DFT results

[LDA] Hf3NbFe8 intermetallic (space group P3m1), no spin (remark: doubtful: it includes the strain energy of another functional's geometry): energy relative to the ferromagnetic start = -64.22 meV per Fe atom
[MACE-MPA-0 (machine-learned potential)] CdSnO3 (cadmium tin oxide) (space group C2/m) (remark: without LO-TO splitting): highest zone-center phonon = 670 cm⁻¹
[vdW-DF] AlNbO4 (space group P-4m2), at 20 GPa (remark: doubtful): hole mass (harmonic mean over directions) = 1.134 m_e
[PBEsol] LiBiO3 (lithium bismuth oxide) (space group R-3): hole mass (harmonic mean over directions) = 2.900 m_e
[PBEsol0] Cu2CoSnS4 (copper cobalt tin sulfide) (space group Fmm2): magnetic moment = 0.0 μB per atom
[PBEsol] NdOCl (space group P4/nmm): density of states within about 0.2 eV of the Fermi level = 1.895 states/eV per atom, spin polarisation near the Fermi level = 100 %, largest spin moment on one atom = 2.856 μB
[rev-vdW-DF2] VReSe4 (vanadium rhenium selenide) (space group P-3m1), at 0.5 GPa: volume = 20 Å³ per atom
[PBE+D3(BJ)] BiTaF8 (bismuth tantalum fluoride) (space group Cmmm), at 1.5 GPa: lattice constant a = 5.101 Å, lattice constant b = 7.160 Å, lattice constant c = 7.363 Å, density = 6.692 g/cm³, mean distance to the nearest neighbour = 2.017 Å, mean distance from the Bi site to its 2 nearest neighbours = 2.240 Å
[PBE] rock-salt BiY: volume = 32 Å³ per atom
[PBE] Y3FeIr5 intermetallic (space group R-3): formation energy = -0.4 eV per atom
[PBE] ordered Ge0.75Si0.25 (space group P-6m2): formation energy = 0.0 eV per atom
[PET-MAD-S 1.6+D3(BJ) (machine-learned potential)] Janus SSeSn (space group P3m1), +0.75% biaxial strain in the (0001) plane: lowest optical phonon at the zone centre (negative if imaginary) = 141.0 cm⁻¹
[LAK] Mg2Hg3Se5 (space group Imm2): calculated band gap = 0.9 eV
[PBE] Ag: bulk modulus = 92 GPa; vs expt.: bulk modulus 103 GPa (fcc, isothermal)
[PBEsol] CSiZr4 (space group Imma): calculated band gap = 0.0 eV
[LDA] AgTe (silver telluride) (space group F-43m): density of states within about 0.2 eV of the Fermi level = 0.865 states/eV per atom, mean Fermi velocity = 5.619 10⁵ m/s
[PET-OMAD-S (machine-learned potential)] CdZn2Se3 (cadmium zinc selenide) (space group P3m1): elastic constant C44 = 19.43 GPa, Poisson's ratio (Hill average) = 0.326, longitudinal speed of sound in a polycrystal = 3.975 km/s, transverse speed of sound in a polycrystal = 2.019 km/s, elastic Debye temperature = 232.8 K
[PBE] Ge3Si3N8 (space group Cc), +1.2% biaxial strain in the (001) plane: longest distance from N to its first shell of neighbours = 1.891 Å, strain normal to the (001) plane = -0.672 %
[PBE] AgCuCl2 (silver copper chloride) (space group P3m1), +2.4% biaxial strain in the (0001) plane: electron effective mass = 0.21 electron masses
[PET-OMat-S (machine-learned potential)] Os4GeSi3 (space group R3) (remark: without LO-TO splitting): highest zone-center phonon = 460 cm⁻¹
[PBEsol] ordered HgSe0.5Te0.5 (space group P3m1), +3% uniaxial strain along [11-20], other dimensions held: mean distance to the nearest neighbour = 2.718 Å, shortest distance from Hg to its first shell of neighbours = 2.677 Å, longest distance from Hg to its first shell of neighbours = 2.844 Å
[GFN1-xTB (tight binding)] Ti5CN4 (space group C2/m), -2% biaxial strain in the (001) plane: volume = 9 Å³ per atom
[GFN1-xTB (tight binding)] ordered Si0.5Sn0.5 (space group P-3m1): volume = 26 Å³ per atom
[PBE] Ni: volume = 11 Å³ per atom; vs expt.: volume 10.94 Å³/atom (diffraction)